Computed values

- OsLiGe₄ [I4/mcm]: the bands' velocities (r²SCAN, with PBEsol's spin-orbit correction) ħω_p (r²SCAN) 3.61 eV
- AuPt₂Ir [P4/mmm]: r2SCAN meta-GGA formation energy from the elements 0.09 eV/atom
- α-Si₃N₄: r2SCAN meta-GGA κL along the highest-κ direction at 300 K (r2SCAN, BTE) 183.27 W/mK
- AuMgNa [Pnma], start: r²SCAN: G₀W₀@r²SCAN τe at 2 eV (G₀W₀) 4.2 fs, G₀W₀ IMFP for 2 eV electrons 2.8 nm, hot-hole lifetime at 2 eV (G0W0) 4.0 fs, inelastic mean free path (IMFP) of 2 eV holes from G₀W₀ 2.0 nm, G₀W₀ IMFP for 5 eV electrons 0.91 nm
- Pt₅Cr₃ [Cmmm]: r²SCAN+DMFT at 600 K with a fixed double counting relative change in ρ at one-tenth of the assumed scattering rate 10 %, thermoelectric power factor S²σ of the paramagnetic phase at 600 K from DMFT 0.0 μW/(cm K²), paramagnetic DMFT electronic thermal conductivity at 600 K 19.9 W/mK
- β-Zn₂P₂O₇: HSE06 hybrid DFT low-frequency dielectric constant 18.4; vs experiment: Zn2P2O7 (α, C2/c): static permittivity = 7.5 (ceramic, at microwave frequencies, sintered at 875 C for 2 h)
- Sc₂ZnSe₄ [Fd3̄m]: strained cells' stresses (r²SCAN+rVV10) longitudinal modulus used as AMSET input 110 GPa
- In₄Rh₂Sc₅ [Pbam]: r2SCAN meta-GGA formation energy from the elements -0.77 eV/atom
- WZr₃N₆ [Cmc2₁]: r²SCAN+rVV10 formation energy from the elements -1.48 eV/atom
- Fe₉Ca₄O₁₇ [C2]: Boltzmann equation in r²SCAN+rVV10 coherence fraction κC/(κP + κC) at 300 K from r2SCAN BTE calculations 15.20 %, mean relative phonon linewidth at 300 K (BTE, r2SCAN) 2.41 %
- Cd₅NiCo₄ [P4/mmm]: r2SCAN meta-GGA density ρ 9.19 g/cm3, ΔE vs. competing phases 294 meV per atom, E_coh 2.61 eV/atom, total DOS at the Fermi energy 0.41 per eV per atom
- Zr3Ni4As4 [Immm], spin-orbit: if heavy: anisotropic Eliashberg theory in r²SCAN anisotropic Eliashberg Tc with the r2SCAN functional (incl. SOC correction, if any) 0.0 K
- ordered Mg₀.₅Cd₀.₅Te [R3m]: r2SCAN meta-GGA aa component of the lattice thermal conductivity tensor at 300 K (BTE with r2SCAN force constants) 6.79 W/mK, component of the lattice thermal conductivity tensor along b at 300 K (DFT-r2SCAN, BTE) 6.79 W/mK, c-axis lattice thermal conductivity at 300 K from the Boltzmann transport equation with r2SCAN 5.67 W/mK, Λ50 at 300 K (phonon BTE, r2SCAN) 108.0 nm, average LTC at 300 K excluding isotope scattering, from r2SCAN Boltzmann transport calculations 6.57 W/mK, four-phonon contribution to the total scattering rate of heat-carrying phonons at 300 K (BTE, r2SCAN) 22.0 %
- B2 IrSc [Pm3̄m]: r2SCAN meta-GGA ħω_p (r²SCAN) 3.55 eV, r2SCAN square-wire resistivity ρ (w = 8 nm, T = 300 K) 26.9 μΩ·cm, ρph(77 K) from Ziman's resistivity formula 0.49 μΩ·cm, r2SCAN Drude scattering time τ at 300 K 126.5 fs, temperature coefficient of the phonon-limited resistivity at 300 K in r2SCAN 0.370 % per K, resistivity anisotropy ρ_max/ρ_min (r2SCAN) 1.00
- Al₂Ca₄Si₂O₁₁ [C2]: r²SCAN+rVV10 mean atomic volume 10.7 A^3/atom
- V₂Ca₂O₇ [P1̄]: r2SCAN meta-GGA κL along the highest-κ direction at 300 K (r2SCAN, BTE) 3.18 W/mK
- NaMg₃H₂As₃O₁₂ [C2/c]: r²SCANh formation energy from the elements -1.97 eV/atom
- pyrochlore Y₂Ge₂O₇ [Fd3̄m]: r2SCAN meta-GGA density ρ 5.93 g/cm3, ΔE vs. competing phases -48 meV per atom, E_coh 6.12 eV/atom
- Mn₄ZnAgSe₈ [F4̄3m], temperature: 300: Boltzmann equation in the hybrid HSE06 (remark: without scattering by electrons or spins, k-mesh untested; metallic, and in good metals electrons carry most of the heat; the lattice part leaves out scattering by electrons, so may be too high) mean phonon thermal conductivity at 300 K from Boltzmann transport with the HSE06 hybrid functional 1.73 W/mK, smallest eigenvalue of κ_lat (HSE06, phonon BTE, T = 300 K) 1.73 W/mK, κL,max/κL,min at 300 K (HSE06, BTE) 1.00
- Ca3Ga2O6 [I4/mmm], (101) surface: r²SCAN+rVV10 surface formation energy 1.04 J/m^2
- In₂AgY [I4/mmm]: Meep, on r²SCAN wire-grid polarisation extinction ratio for 365 nm light 24.1 dB, 365 nm transmittance as a wire-grid polarizer 67 %
- Ta₃SiC₂ [P6₃/mmc]: the Boltzmann equation for a metal (on r²SCAN's electron-phonon coupling, with PBEsol's spin-orbit correction) r2SCAN electron mean free path at 300 K, including any spin-orbit correction 2.5 nm, intrinsic (phonon-limited) resistivity ρe-ph at T = 300 K (r²SCAN plus SOC correction, if any) 55.11 μΩ·cm, r2SCAN square-wire resistivity ρ (w = 8 nm, T = 300 K, any SOC correction included) 55.9 μΩ·cm, electron momentum relaxation time at 300 K (Drude model) 4.19 fs, resistivity anisotropy ρ_max/ρ_min (r2SCAN, with any spin-orbit correction) 1.15, r2SCAN electron-phonon resistivity at 300 K in the lowest-resistivity direction, including any SOC correction 50.26 μΩ·cm
- AuCN [P6mm]: the Bethe-Salpeter equation for an X-ray absorption spectrum (on r²SCAN's bands) BSE absorption cross-section at the first C K-edge peak 9.70 Mb
- Ta11Al4 [P2/m]: r2SCAN meta-GGA calculated band gap Eg 0.00 eV
- Si₂Te₃ [P3̄1m], (101̄2) facet: r²SCAN+rVV10 work function Φ 4.44 eV
- Ni₃Zr₃Sb₄ [I4̄3d]: GGA-PBEsol bulk modulus K 135 GPa
- AlGdEuO₄ [I4mm]: r2SCAN meta-GGA max. atomic moment 6.81 μB, magnetisation μ0M 0.00 T, ferromagnetic stabilization energy relative to the lowest competing magnetic order -18 meV per magnetic atom
- InHgAsSe [R3m]: r²SCAN+rVV10 calculated band gap Eg 0.00 eV
- ordered Mg₀.₅Cd₀.₅GeP₂ [I4̄]: HSEsol (remark: without LO-TO splitting) highest optical phonon frequency at Γ 402 cm^-1
- CuMnO2 [C2/m]: r2SCAN meta-GGA bulk modulus K 129 GPa; vs experiment: bulk modulus = 116 GPa (monoclinic distorted delafossite, powder, synchrotron XRD in diamond anvil cell)
- Sc₃SiS₂ [Immm]: phonons alone in r²SCAN, at 300 K r2SCAN electron mean free path at 300 K, including any spin-orbit correction 11.1 nm, ρph(300 K) 17.27 μΩ·cm
- AlIr₃Y₂ [R3̄m]: GGA-PBEsol phonon-limited resistivity along the most conductive direction at 300 K, including spin-orbit coupling 23.32 μΩ·cm, electrical resistivity anisotropy ratio (max/min) including spin-orbit coupling 3.03, phonon-limited resistivity at 77 K from the Ziman formula, including spin-orbit coupling 7.88 μΩ·cm, phonon-limited TCR at 300 K with SOC 0.352 % per K, Drude relaxation time at 300 K with spin-orbit coupling 10.7 fs, Drude plasma frequency ωp from PBEsol with SOC 3.29 eV